PbSnS<sub>3</sub> (space group C2/m, No. 12) was studied in r2SCAN+rVV10, where its calculated E<sub>g</sub> (direct) equals 1.19 eV. In experiments on PbSnS3 (orthorhombic, Pnma), the band gap is 1.05 eV. SrMnIrO6 (space group P-31c) was studied in r²SCAN, where its calculated E<sub>g</sub> (direct) equals 0.80 eV. Within r2SCAN+U, Li4Fe3CrO8 (space group R-3m) is found to have a formation energy from the elements of -2.04 eV/atom. Within r2SCAN+rVV10, Eu1 Li4 Sb2 (space group #166) (remark: metallic, and in good metals electrons carry most of the heat) is found to have a Debye velocity v<sub>D</sub> of 2.78 km/s, a max. P-wave velocity V<sub>P</sub> over all directions of 4.34 km/s, a minimum sound velocity over all directions of 2.20 km/s, a characteristic acoustic impedance of the polycrystalline material of 18.0 MRayl and a κ<sub>min</sub> (Cahill, 300 K) of 0.61 W/(m·K). B3 H12 K1 Zn1 (space group #146) was studied in r²SCAN, where its ρ equals 1.27 g/cm3, its decomposition energy (negative if stable) equals 16 meV atom⁻¹ and its crystal binding energy relative to isolated atoms equals 3.08 eV/atom. Within r²SCAN, EuPdGa<sub>2</sub> (space group Cmcm, No. 63) is found to have a ρ of 8.14 g/cm3, a decomposition energy (negative if stable) of 34 meV atom⁻¹, a crystal binding energy relative to isolated atoms of 3.70 eV/atom and a N(E<sub>F</sub>) of 0.75 per eV per atom. SrSiI (space group P-3m1, No. 164) was studied in optB86b-vdW, where its V/N equals 31.7 Å^3/atom. Within GGA-PBE, MnSiB (space group Cmcm, No. 63) is found to have a magnetic moment per atom of 0.00 μ_B/atom. Within GGA-PBE, KTlPo (space group F-43m, No. 216) is found to have a formation energy from the elements of -0.55 eV/atom. Rh<sub>2</sub>In<sub>11</sub> (space group Pm, No. 6) was studied in r²SCAN, where its V/N equals 25.2 Å^3/atom. Co<sub>7</sub>Ga (space group Fm-3m, No. 225) was studied in r²SCAN, where its ρ equals 8.96 g/cm3, its decomposition energy (negative if stable) equals 50 meV atom⁻¹, its crystal binding energy relative to isolated atoms equals 4.49 eV/atom and its N(E<sub>F</sub>) equals 0.78 per eV per atom. Within r2SCAN+rVV10, AgCuIBr (space group R3m) is found to have a formation energy from the elements of -0.29 eV/atom. CrVI<sub>4</sub> (space group Imma, No. 74) was studied in r2SCAN+rVV10, where its formation energy from the elements equals -0.71 eV/atom. Within DD-r2SCANH with spin-orbit coupling, Ba3Pb4Te7 (space group R3) is found to have a calculated band gap of 1.72 eV. Within HSE06, SrCa<sub>2</sub>(O<sub>2</sub>)<sub>3</sub> (space group P-62m, No. 189) is found to have a calculated E<sub>g</sub> (direct) of 5.15 eV. Cu<sub>3</sub>BI<sub>6</sub> (space group C2, No. 5) (without spin polarization) was studied in HSE06+D3, where its calculated E<sub>g</sub> (direct) equals 2.69 eV and its ρ equals 5.68 g/cm3. Hf7Ge3O20 (space group C2) (start: r²SCAN) was studied in G0W0 from r2SCAN, where its G0W0-corrected r2SCAN minimum direct band gap equals 6.50 eV and its difference between the direct and fundamental band gaps (G0W0 from r2SCAN) equals 0.15 eV. Ni<sub>2</sub>F<sub>5</sub> (space group P-1, No. 2) was studied in r2SCAN+U, where its magnetic moment per atom equals 0.00 μ_B/atom. CaFeO<sub>2</sub> (space group I4<sub>1</sub>/amd, No. 141) (element: Fe) was studied in PBEsol+U+V (U and V by linear response), where its largest atomic magnetic moment from PBEsol+U+V equals 3.39 μB. Within GGA-PBE, AgCu2CrCl6 (space group R-3) is found to have a maximum local moment m<sub>max</sub> of 2.75 μB, a saturation magnetization of 0.16 T and a lowest energy among non-FM spin configurations, referenced to FM of 2 meV per magnetic atom. Within r²SCAN, Cr<sub>3</sub>CP (space group Cmcm, No. 63) (without spin polarization) is found to have a ρ of 6.40 g/cm3, a crystal binding energy relative to isolated atoms of 4.39 eV/atom and a N(E<sub>F</sub>) of 0.985 per eV per atom. AsSeI (space group P3m1, No. 156) was studied in r2SCAN+rVV10, where its V/N equals 28.6 Å^3/atom. Experiment gives AsSeI (P21/c) a volume of 30.09 Å³/atom (diffraction). Within GGA-PBE, Li<sub>6</sub>MgSi<sub>2</sub> (space group P3m1, No. 156) is found to have a magnetic moment per atom of 0.00 μ_B/atom. Within r²SCAN, KLi<sub>6</sub>AsSe<sub>2</sub> (space group P4/nmm, No. 129) is found to have a formation energy from the elements of -1.15 eV/atom.